trigonal AlBNSb (P3m1) was studied in PET-OMat-S (machine-learned potential) (remark: doubtful: it includes the strain energy of another functional's geometry), where its formation enthalpy equals 0.28 eV/atom. rhombohedral Mn3CrLiO8 (R3m) was studied in PBE+U, where its formation enthalpy equals -2.03 eV/atom. Within DFT (PBE), rhombohedral Zn2SeTe (R3m) is found to have a formation enthalpy of -0.56 eV/atom. orthorhombic GePb3C3Sn (Pmm2) was studied in DFT (PBEsol), where its formation enthalpy equals 1.12 eV/atom. orthorhombic KO3Cl (Pnma) was studied in DFT (PBEsol), where its formation enthalpy equals -0.85 eV/atom. Measurements on KO3Cl (P21/m) find a formation enthalpy of -93.5 kcal/mol (298 K). beta-silicon nitride (P63/m) (initialized in the P63 phase) was studied in DFT (LDA) (remark: doubtful: it includes the strain energy of another functional's geometry), where its formation enthalpy equals -1.40 eV/atom. In experiments on Si3N4 (P63/m), the formation enthalpy is -828 kJ/mol, or -1.226 eV/atom (powder, 298.15 K, fluorine combustion calorimetry). Within DFT (PBE), LuMn4As2 (P42/mnm) is found to have a formation enthalpy of -0.40 eV/atom. orthorhombic Ga2AlMn2 (Cmmm) was studied in DFT (PBE), where its formation enthalpy equals -0.07 eV/atom. ZnSnO2 (I4mm) was studied in DFT (LDA), where its formation enthalpy equals -1.45 eV/atom. rhombohedral VHfO4 (R-3m) was studied in DFT (PBEsol), where its formation enthalpy equals -2.84 eV/atom. GaAlAs2 (Cm) was studied in r²SCAN+D4 (remark: doubtful: it includes the strain energy of another functional's geometry), where its formation enthalpy equals -0.52 eV/atom. Within DFT (PBEsol), monoclinic Ge5Se4Te (C2/m) is found to have a formation enthalpy of -0.21 eV/atom. Within DFT (PBEsol), rhombohedral Li4PCl (R-3m) is found to have a formation enthalpy of -0.98 eV/atom. trigonal Al3GaB2N6 (P3m1) was studied in PET-MAD-S 1.6 (machine-learned potential), where its formation enthalpy equals -1.06 eV/atom. Within DFT (PBEsol), a sheet of Ga2SeS is found to have a formation enthalpy of -0.59 eV/atom. Within DFT (PBEsol), Y2ScGaN4 (R3m) is found to have a formation enthalpy of -1.39 eV/atom.